Computed values

formula & space group & case & method & remark & result & experiment \\
\hline
(110)-oriented AlCoRhTi surface & P4mm, no. 99 & 4.2-Å-thick slab & DFT (PBE) & doubtful: it includes the strain energy of another functional's geometry & surface energy per unit area 1.77 J/m^2 & - \\
ordered Mo$_{0.5}$W$_{0.5}$S$_2$ & C2/m, no. 12 & two-dimensional crystal, 1L & hybrid DFT (HSE06) & - & E$_{vac}$ − E$_{CBM}$ 3.92 eV & - \\
Zn$_2$CaP$_2$ & P$\bar{1}$, no. 2 & $\mathrm{Vac_{Ca}}$[0], 30-atom simulation cell, +1.5% equibiaxial strain parallel to (10$\bar{1}$0) & DFT (PBEsol) & - & average nearest-neighbor outward relaxation at the defect site 0.005 Å; maximum host-atom displacement 0.084 Å & - \\
La$_2$Sb & I4/mmm, no. 139 & - & DFT (PBE) & - & unit-cell edge length a 4.653 Å; cell length c 18.23 Å; crystal density 6.722 g cm⁻³; mean nearest-neighbour (NN) spacing 3.323 Å; separation of the closest pair of atoms 3.290 Å & a = 4.629, c = 18.098 Å (diffraction), density 6.87 g/cm³ (298 K, X-ray density) \\
(110)-oriented ordered Hf$_{0.5}$Ti$_{0.5}$Si$_2$ surface & F222, no. 22 & 6.3-Å-thick slab & DFT (PBE) & - & N(E) within ~0.2 eV of E$_F$ 0.519 states/eV per atom & - \\
(10$\bar{1}$0)-oriented NiAs-type CuSn surface & P6$_3$/mmc, no. 194 & 10.9-Å-thick slab & DFT-LDA & doubtful & N(E) within ~0.2 eV of E$_F$ 0.456 states/eV per atom & - \\
PbSe & Cmcm, no. 63 & two-dimensional crystal, N = 2 layers & PBE0@PBE & - & ionization energy 5.16 eV & - \\
ordered Hf$_{0.8}$Zr$_{0.2}$S$_2$ & C2/m, no. 12 & two-dimensional crystal, N = 2 layers & DFT-LDA & - & calculated E$_g$ (direct) 0.975 eV & - \\
(110)-oriented cubic AlCs$_3$F$_6$ surface & - & 9.8-Å-thick slab & DFT (PBEsol) & - & calculated energy band gap 5.06 eV & - \\
LuAuSn & F-43m & (110) surface, 11.8 Å film & PET-OMAD-S (machine-learned potential) & - & surface energy per unit area 1.23 J/m^2 & - \\
NiCoSi$_2$ & P2$_1$, no. 4 & - & DFT (PBE) & doubtful: it includes the strain energy of another functional's geometry & formation energy from the elements -0.52 eV per atom & - \\
Al$_3$GaP$_3$As & Pmm2, no. 25 & $\mathrm{Cd_{Ga}}$, site fraction 1/4 & DFT (PBE) & - & unit-cell edge length a 3.959 Å; lattice parameter b 3.926 Å; cell length c 11.21 Å; mean distance between the dopant and its 4 nearest neighbours 2.550 Å; relative change in volume per atom 1.301 % & - \\
ordered Hf$_{0.25}$Zr$_{0.75}$Al$_3$ & Amm2, no. 38 & - & DFT (PBE) & - & average volume per atom 17.4 Å³ per atom & - \\
ZrTe$_2$ & P$\bar{3}$m1, no. 164 & - & DFT-LDA & doubtful: it includes the strain energy of another functional's geometry & formation energy from the elements -0.90 eV per atom & formation enthalpy -294.1 kJ/mol (powder, 298.15 K, fluorine combustion calorimetry) \\
Fe2SSe & P4mm & sheet, 3 layers & DFT-LDA & doubtful & N(E) within ~0.2 eV of E$_F$ 0.628 states/eV per atom & - \\
MgSn3O4 & Pmm2 & sheet, 1 layer & r2SCAN+D3(BJ) & - & energy of cleavage 0.40 J/m^2 & - \\
Al$_8$Pt$_3$CuTa$_4$ & Immm, no. 71 & - & DFT (PBE) & doubtful: the cell and its end members may not have kept one structure & mixing energy relative to TaCuAl$_2$ and TaPtAl$_2$ in the I4/mmm structure 12.21 meV atom⁻¹ & - \\
γ-CaSO$_4$ & P6$_2$22, no. 180 & $\mathrm{Vac_{Ca}}$[0], periodic cell with 36 atoms & DFT (PBEsol) & - & average nearest-neighbor outward relaxation at the defect site 0.070 Å; maximum host-atom displacement 0.154 Å & - \\
GeSi$_5$ & P3m1, no. 156 & $\mathrm{Vac_{Ge}}$[0] (site 2 of 2), supercell size: 48 atoms, chemical potential limit: Si-rich & PET-OMat-S (machine-learned potential) & - & defect formation energy 3.40 eV & - \\
WSTe & R3m, no. 160 & two-dimensional crystal, N = 2 layers & rev-vdW-DF2 & - & calculated energy band gap 0.00 eV & - \\
NiAl & P213 & (001) surface, 9.3 Å film & DFT (PBE) & - & surface energy per unit area 1.78 J/m^2 & - \\
HfSiO$_4$ & P$\bar{4}$2$_1$m, no. 113 & - & hybrid DFT (HSE06) & - & calculated E$_g$ (direct) 4.869 eV & - \\
HfZrS4 & C2/m & sheet, 1 layer & optB88-vdW & - & calculated E$_g$ (direct) 1.172 eV & - \\
(100)-oriented ordered Ge$_{0.5}$Si$_{0.5}$O$_2$ surface & P$\bar{4}$2$_1$m, no. 113 & 4.4-Å-thick slab & DFT (PBE) & - & surface energy per unit area 0.21 J/m^2 & - \\